cubic MgHfRhIr in F4̄3m, #216, (111)-oriented surface, outermost layer half a layer of Rh, subsurface Mg by r²SCAN => electron work function 4.1 eV
monoclinic Sc₃Au₂Ga₄ in C2/m, #12, (010)-oriented surface, outermost layer Sc₃Au₂Ga₄, subsurface Sc₃Au₂Ga₄ by r²SCAN => electron work function 4.3 eV
tetragonal LaFeRhGe₂ in I4̄m2, #119, (103)-oriented surface, outermost layer Rh, subsurface Ge by r²SCAN => electron work function 4.0 eV
LaPtGa2Ge in I4mm, (101) surface, ending in Ga over Ge by r²SCAN => electron work function 4.6 eV
Mg2CoRh5B2 in P4/mbm, (100) surface, ending in Rh over Mg by r²SCAN => electron work function 4.1 eV
beta-tantalum metal in P4̄2₁m, #113, (100)-oriented surface, outermost layer Ta, subsurface 2 Ta by r²SCAN => electron work function 3.9 eV [expt.: Ta (Im-3m): work function = 4.1 eV (single crystal, (100) face, value recommended in a review of measurements)]
hexagonal Mg₅Pd₂ in P6₃/mmc, #194, (101̄1)-oriented surface, outermost layer Mg, subsurface Mg and 2 Pd by r²SCAN => electron work function 3.6 eV
hexagonal Zr₅AlPb₃ in P6₃/mcm, #193, (0001)-oriented surface, outermost layer half a layer of Zr₂Al, subsurface Zr₃Pb₃ by r²SCAN => electron work function 3.6 eV
Sr4Ca3Mg in P4/mmm, (100) surface, ending in Ca3Mg over 4 Sr by r²SCAN => electron work function 2.9 eV
rhombohedral Ti₃MoC₄ in R3̄m, #166, (0001)-oriented surface, outermost layer half a layer of Mo, subsurface C by r²SCAN => electron work function 3.3 eV
monoclinic Y₆As₃PSe₂ in C2/m, #12, (001)-oriented surface, outermost layer Y, subsurface Se by r²SCAN => electron work function 3.4 eV
tetragonal Ba₇SnBi₂O₂ in I4/mmm, #139, (101)-oriented surface, outermost layer Ba, subsurface Bi by r²SCAN+rVV10 => electron work function 2.5 eV
Sr5In3 in I4/mcm, (112) surface, ending in 2 Sr over Sr by r²SCAN => electron work function 2.4 eV
orthorhombic V₃O₅F in Pmn2₁, #31, (013)-oriented surface, outermost layer O, subsurface OF by r²SCAN => electron work function 5.2 eV
triclinic ordered Mn₂Ga₀.₅Al₀.₅ in P1̄, #2, (11̄0)-oriented surface, outermost layer 2 Mn, subsurface 2 Mn by r²SCAN => electron work function 4.0 eV
monoclinic La₆As₃PS₂ in C2/m, #12, (100)-oriented surface, outermost layer La₂AsS, subsurface La₂AsP by r²SCAN+rVV10 => electron work function 2.8 eV
Cr8P5 in Amm2, (011) surface, ending in CrP over P by r²SCAN => electron work function 4.5 eV
monoclinic Sc₈Te₃ in C2/m, #12, (001)-oriented surface, outermost layer half a layer of Te, subsurface Sc and ScTe by r²SCAN => electron work function 3.6 eV
Sr2GaSi3 in Pmm2, (100) surface, ending in SrSi2 over SrGaSi by r²SCAN => electron work function 3.4 eV
monoclinic Fe₃Al₈ in C2/c, #15, (101̄)-oriented surface, outermost layer 2 Al, subsurface Al by r²SCAN => electron work function 3.5 eV
rhombohedral AgMn₃Cr₈S₁₆ in R3m, #160, (101̄1)-oriented surface, outermost layer Cr (out of 3 Cr), subsurface 2 S by r²SCAN => electron work function 4.5 eV
tetragonal Sc₂Rh₅P₂ in P4/mmm, #123, (001)-oriented surface, outermost layer Sc, subsurface P by r²SCAN => electron work function 2.8 eV
tetragonal ZrPd₂Pt₅ in I4/mmm, #139, (101)-oriented surface, outermost layer half a layer of Pt, subsurface Pt and Pt by r²SCAN => electron work function 5.2 eV
Rh2VSn in I4/mmm, (101) surface, ending in Rh over Sn by r²SCAN => electron work function 4.1 eV
filled skutterudite NdOs₄P₁₂, (110)-oriented surface, outermost layer half a layer of P, subsurface Os₂P₂ by r²SCAN => electron work function 4.8 eV
orthorhombic CeYbS₃ in Cmcm, #63, (100)-oriented surface, outermost layer CeYbS₃, subsurface CeYbS₃ by r²SCAN => electron work function 5.0 eV
YPdSn in Pnma, (101) surface, ending in Y over YPdSn by r²SCAN => electron work function 3.3 eV
hexagonal Hf₆NiSb₂ in P6̄2m, #189, (101̄0)-oriented surface, outermost layer Hf, subsurface Sb by r²SCAN => electron work function 4.1 eV
tetragonal CaFe₄Al₈ in I4/mmm, #139, (100)-oriented surface, outermost layer Al, subsurface Al and 4 Fe by r²SCAN => electron work function 4.4 eV
Y3Ir2 in I4/mcm, (110) surface, ending in Y8Ir10 over Ir by r²SCAN => electron work function 3.4 eV
WRu3 in Pmmn, (010) surface, ending in 2 Ru over WRu by r²SCAN => electron work function 4.4 eV
orthorhombic Y₄CN in Imma, #74, (101)-oriented surface, outermost layer half a layer of N, subsurface 3 Y by r²SCAN => electron work function 3.8 eV